Computed values

DFT (PBEsol) predicts that B2 CuTi (starting model isostructural with CsCl) (remark: doubtful) has a density of states N(E) averaged over approximately EF ± 0.2 eV of 0.985 states/eV per atom and a spin polarisation near the Fermi level of -7.76 %. GFN1-xTB (tight binding) gives ordered WS₁.₅Se₀.₅ (Cm, no. 8) (-0.5% strain applied along the [010] axis) an elastic strain energy of 0.256 meV/atom and a uniaxial normal stress (compression negative) of -0.973 GPa. PET-OMAD-S (machine-learned potential) gives InBAl2P4 (Pmm2) a cell volume per atom of 18.9 A^3/atom. DFT (PBE) gives InKTe₂ (I4/mcm, no. 140) (+4.5% (110) biaxial strain) a unit cell dimension a of 8.930 Å, a unit-cell parameter c of 7.784 Å, a ρ of 4.387 g cm⁻³, an avg. NN distance rNN of 3.108 Å, a shortest K nearest-neighbour distance of 3.789 Å and a longest center-to-vertex distance in the K coordination polyhedron of 3.909 Å. Measurements on unstrained InKTe2 (I4/mcm) find a = 8.52, c = 7.39 Å. PET-OMat-S (machine-learned potential) predicts that wurtzite AlAs (P63mc) (on the lattice of GaAs) (remark: without LO-TO splitting) has a highest phonon wavenumber at q = 0 (without LO–TO splitting) of 348 cm^-1. When unstrained AlAs (zinc blende, F-43m) is measured, the highest zone-centre phonon is 363 cm⁻¹ (Raman). PBE+SOC predicts that SnIn₅ (R32, no. 155) (-1% (0001) biaxial strain) has a cell volume per atom of 27.5 A^3/atom. DFT (PBEsol) gives NiTi₂HfSi₄ (Pm, no. 6) (under 15 GPa pressure) a (V − V0)/V0 of -9.816 %. HSE06@PBE gives AlBN₂ (P3m1, no. 156) (+1.5% (0001) biaxial strain) a calculated bandgap of 5.05 eV. PET-OMat-S (machine-learned potential) predicts that ZrHfN (Cmmm, no. 65) (-1% strain applied along the [010] axis) has an elastic strain energy of 1.181 meV/atom and a uniaxial normal stress (compression negative) of -2.401 GPa. rigid-ion Morse (force field) gives ordered Ge₀.₅Si₀.₅O₂ (P2₁, no. 4) (-1.5% (001) biaxial strain) a minimum optical phonon frequency ω_min at the Γ point (imaginary modes negative) of 54.28 cm^-1. SevenNet-l3i5 (machine-learned potential) predicts that ordered InAs₀.₅Sb₀.₅ (P3m1, no. 156) ((0001) plane strained biaxially by +3%, remaining dimensions unchanged) has a minimum optical phonon frequency ω_min at the Γ point (imaginary modes negative) of 41.45 cm^-1. PET-OMat-S (machine-learned potential) predicts that Ga₃In₄P₆As (Cm, no. 8) has a Debye temperature from elastic wave velocities of 322.2 K. revTPSS gives hcp Co a cell volume per atom of 10.4 A^3/atom. Experiment gives it a volume of 11.08 Å³/atom (diffraction). DFT (PBEsol) gives Ta₃HfO₈ (C2/m, no. 12) a cell volume per atom of 11.9 A^3/atom. TPSS predicts that ZrHf₂SiO₈ (Amm2, no. 38) has a calculated bandgap of 3.71 eV. PET-OMat-S (machine-learned potential) gives TiWAl6 (P4/mmm) a cell volume per atom of 15.4 A^3/atom. DFT (LDA) predicts that GeSi₁₁ (Pmm2, no. 25) (+3% strain along [010], no Poisson relaxation) has an elastic strain energy of 9.919 meV/atom and a uniaxial normal stress (compression negative) of 5.182 GPa. HSE06@PBE predicts that NbTaK₆Se₁₆ (C2, no. 5) has a calculated bandgap of 1.61 eV. HSE06@PBE predicts that SnGe₂SiO₈ (P2, no. 3) has a calculated smallest valence-to-conduction band gap at the same k-point of 3.584 eV. PET-OMat-S (machine-learned potential) predicts that Cu2CdPbTe4 (I-42m) has a G_VRH of 13.29 GPa, a Young's modulus (Voigt–Reuss–Hill average) of 36.03 GPa, a C11 of 53.17 GPa, a C12 of 35.19 GPa, a C13 of 36.41 GPa and a C33 of 52.82 GPa. PET-OMat-S (machine-learned potential) predicts that ordered Mg₀.₃₇₅Zn₀.₆₂₅O (Pm, no. 6) has a cell volume per atom of 12.3 A^3/atom. DFT (PBE) predicts that LiLaAg2 (P4/mmm) has a Debye temperature from elastic wave velocities of 180.9 K. Stillinger-Weber (force field) predicts that Cd₆S₃Se₂Te (P31m, no. 157) (-1.5% strain applied along the [11̄00] axis) has a cell volume per atom of 27.0 A^3/atom. LAK gives ZnBaAsF (P4/nmm, no. 129) a CBM effective mass of 0.23 m_e.